PBE+D3(BJ) run on Sc₂Te₃ (R3̄m), sheet, 2 monolayers finished: theoretical E_gap = 0.30 eV
HSE06@PBE run on AlB₅N₆ (P6̄2m) finished: theoretical E_gap = 5.20 eV
revPBE+D3(BJ) run on BaPI (Cc) finished: theoretical E_gap = 0.26 eV
HSE06 run on chalcopyrite GaAgTe₂, (110) face, 6.7-Å-thick slab finished: theoretical E_gap = 1.46 eV [lab value: bulk GaAgTe2 (I-42d): band gap 1.32 eV]